r²SCAN predicts that TiTaCo2Si2 in Amm2 ((010) biaxial strain, ε = -1.2%) has a calculated bandgap of 0.00 eV.
HSE06 gives Y2ZnGa3Al4 in P-4m2 a formation energy from the elements of -0.39 eV/atom.
HSE06 gives Al2O3 in R3m ((10-10) in-plane biaxial strain of +2.4%, no out-of-plane cell relaxation) a calculated minimum direct band gap of 5.636 eV, a strain energy E_s of 15.32 meV per atom and a direction-averaged in-plane stress σ_ip (positive for tension) of 11.17 GPa. When unstrained Al2O3 (R-3c) is measured, the band gap is 8.8 eV.
GGA-PBEsol gives HfSi2GeO8 in Immm a formation energy from the elements of -2.56 eV/atom.
HSE06 predicts that Co2NiSi3P6 in C2 (at 8 GPa) has a calculated bandgap of 0.00 eV.
PBE0-1/3 predicts that Zn5S4Te in I-4m2 has a bulk elastic modulus of 71 GPa.
HSE06 gives BaZnSi in P-6m2 a near-Fermi-level density of states (DOS, window half-width ≈ 0.2 eV) of 0.248 states/eV per atom, a mean carrier speed at the Fermi energy of 1.860 10⁵ m/s, an arithmetic mean of the Voigt and Reuss shear moduli of 34.15 GPa, a VRH-averaged elastic modulus E of 82.14 GPa, an elastic modulus C11 of 104.7 GPa and an elastic modulus C12 of 25.56 GPa.
GGA-PBEsol predicts that Li3YAs2 in P-3m1 has an elastic modulus C44 of 50.26 GPa, a VRH Poisson's ratio of 0.171, a longitudinal acoustic velocity (polycrystalline average) of 5.400 km s⁻¹, a shear sound speed (polycrystalline) of 3.403 km s⁻¹ and a Debye temperature (elastic) of 434.0 K.
r²SCAN gives rock-salt TiN in Fm-3m ((111) biaxial strain, ε = -2.4%) an electrical resistivity at 300 K of 14.1 μΩ-cm. Measurements on unstrained TiN (face-centred cubic, Fm-3m) find a resistivity of 21.7 μΩ cm.
HSE06+D3(BJ) predicts that In4Se3S in R3m ((0001) in-plane biaxial strain of +2%, no out-of-plane cell relaxation) has a calculated minimum direct band gap of 0.943 eV, a strain energy E_s of 6.890 meV per atom and a direction-averaged in-plane stress σ_ip (positive for tension) of 1.924 GPa.
PET-MAD-S 1.6+D3(BJ) (machine-learned potential) predicts that gray Se (+1% strain applied along the [0001] axis) has an average lattice thermal conductivity at 300 K of 1.635 W m-1 K-1, a κ_lat ⊥ c at 300 K of 0.588 W m-1 K-1, a c-axis phonon thermal conductivity κ_ph at T = 300 K of 3.731 W m-1 K-1 and a directionally averaged lattice thermal conductivity at 300 K without isotope scattering of 1.658 W m-1 K-1. Experiment gives unstrained Se (P3221) a thermal conductivity of 4.52 W/(m K) (along c, 300 K, recommended value from a compilation of measurements). Experiment gives unstrained Se (gray, P3121) a thermal conductivity of 1.31 W/(m K) (in the basal plane, 300 K). Experiment gives unstrained Se (hexagonal, P3121) a thermal conductivity of 0.02 W/(cm K) (300 K).
OFR2 gives FeCoNi2 in P4/mmm ((001) biaxial strain, ε = +1%) a near-Fermi-level density of states (DOS, window half-width ≈ 0.2 eV) of 0.570 states/eV per atom, a mean carrier speed at the Fermi energy of 3.923 10⁵ m/s, a degree of spin polarisation around E_F of -47.44 %, a maximum site-projected spin moment of 2.807 Bohr magnetons, a strain energy E_s of 2.040 meV per atom and a direction-averaged in-plane stress σ_ip (positive for tension) of 3.321 GPa.
r²SCAN+D4 gives Sr2Ag2PAs in P-6m2 (under an applied pressure of 1 GPa) a V/N of 23.4 A^3/atom.
PET-OMat-S (machine-learned potential) gives Mg2CdO3 in P-3m1 (under an applied pressure of 4 GPa) an average lattice thermal conductivity at 300 K of 9.381 W m-1 K-1, a κ_lat ⊥ c at 300 K of 10.44 W m-1 K-1, a c-axis phonon thermal conductivity κ_ph at T = 300 K of 7.264 W m-1 K-1 and a directionally averaged lattice thermal conductivity at 300 K without isotope scattering of 9.679 W m-1 K-1.
GGA-PBEsol predicts that HfTi2Zn in P4/mmm has a bulk elastic modulus of 117 GPa.
WC predicts that SiGe in R-3m ((11-20) biaxial strain, ε = +1%) has a V/N of 22.1 A^3/atom.
HSE06 gives InAl3P3Sb in Pmm2 (+3% biaxial strain in the (001) plane, other dimensions held) a calculated bandgap of 1.56 eV.
HSE06 gives Cd3Pd3Zn2 in Immm a near-Fermi-level density of states (DOS, window half-width ≈ 0.4 eV) of 0.228 states/eV per atom and a highest zone-center phonon frequency of the computed cell of 181.3 1/cm.
r²SCAN-L gives MgSc2HfN4 in P2/m (+3% strain applied along the [100] axis) a near-Fermi-level density of states (DOS, window half-width ≈ 0.2 eV) of 0.019 states/eV per atom.
r²SCAN predicts that BeZn4S4Te in R3m (-3.6% uniaxial strain along [11-20], other dimensions held) has a frequency of the lowest Γ-point optical mode (negative values denote imaginary frequencies) of 35.44 1/cm.
PET-MAD-S 1.6 (machine-learned potential) gives LiHfNO in P-6m2 a V/N of 11.8 A^3/atom.
LDA predicts that Sc2Te in P63mc has a near-Fermi-level density of states (DOS, window half-width ≈ 0.2 eV) of 1.305 states/eV per atom.
PET-MAD-S 1.6 (machine-learned potential) gives V4Ga2CN in P-3m1 (remark: without LO-TO splitting) a maximum zone-center phonon frequency (no LO-TO splitting) of 711 1/cm.
GGA-PBEsol predicts that MgMoTeO6 in P312 (remark: without LO-TO splitting) has a maximum zone-center phonon frequency (no LO-TO splitting) of 706 1/cm.